ZrRb2F6 (P-3m1)
functional: r2SCAN+D4
remark: without LO-TO splitting
highest optical phonon frequency at Γ: 579 cm^-1

Ru2USi2 (I4/mmm)
functional: MS2
remark: without LO-TO splitting
highest optical phonon frequency at Γ: 463 cm^-1
measured: highest zone-centre phonon 429.1 cm⁻¹ (body-centred tetragonal, single crystal, inelastic neutron scattering)

Ti2LiO4 spinel
functional: DFT-r2SCAN
remark: without LO-TO splitting
highest optical phonon frequency at Γ: 639 cm^-1
measured: Ti2LiO4 (Fd-3m): highest zone-centre phonon 625 cm⁻¹ (at 294 K, by Raman scattering, on a single-crystalline film)

ZnAl2O4 spinel (Fd-3m)
functional: DFT (LDA)
remark: without LO-TO splitting
highest optical phonon frequency at Γ: 774 cm^-1
measured: highest zone-centre phonon 758 cm⁻¹ (single crystal, Raman)

tetragonal WBaO4
functional: revPBE+D3
remark: without LO-TO splitting
highest optical phonon frequency at Γ: 909 cm^-1
measured: highest zone-centre phonon 926 cm⁻¹ (scheelite, single crystal, 300 K, Raman scattering)

Sn4As3 (R-3m)
functional: PET-OMAD, harmonic, on a structure that the potential relaxed and DFT didn't
remark: without LO-TO splitting
highest optical phonon frequency at Γ: 163 cm^-1
measured: Sn4As3 (R3m): highest zone-centre phonon 178 cm⁻¹ (single crystal, polarized Raman)

rhombohedral Bi2Te3 (R-3m)
functional: DFT-PBE
remark: without LO-TO splitting
highest optical phonon frequency at Γ: 137 cm^-1
measured: highest zone-centre phonon 134 cm⁻¹ (single crystal, 298 K, A1g Raman mode, bulk, Raman spectroscopy)

rock-salt EuS
functional: RPBE
remark: without LO-TO splitting
highest optical phonon frequency at Γ: 175 cm^-1
measured: zone-centre TO phonon 186.5 cm⁻¹ (cubic, 2 K, IR measurement)

cubic BaF2 (Fm-3m)
functional: DFT-HSE06
remark: without LO-TO splitting
highest optical phonon frequency at Γ: 237 cm^-1
measured: highest zone-centre phonon 240.9 cm⁻¹ (fluorite, single crystal, 300 K, Raman spectroscopy)

B1 LiH
functional: r2SCAN+D3
remark: without LO-TO splitting
highest optical phonon frequency at Γ: 651 cm^-1
measured: highest zone-centre phonon 592 cm⁻¹ (zone-centre TO phonon)

GdK3F6 (P21/c)
functional: PBE+D3
remark: without LO-TO splitting
highest optical phonon frequency at Γ: 446 cm^-1

zinc-blende AlP (F-43m)
functional: revPBE+D3
remark: without LO-TO splitting
highest optical phonon frequency at Γ: 453 cm^-1
measured: zone-centre TO phonon 54.5 meV, or 440 cm⁻¹ (zincblende)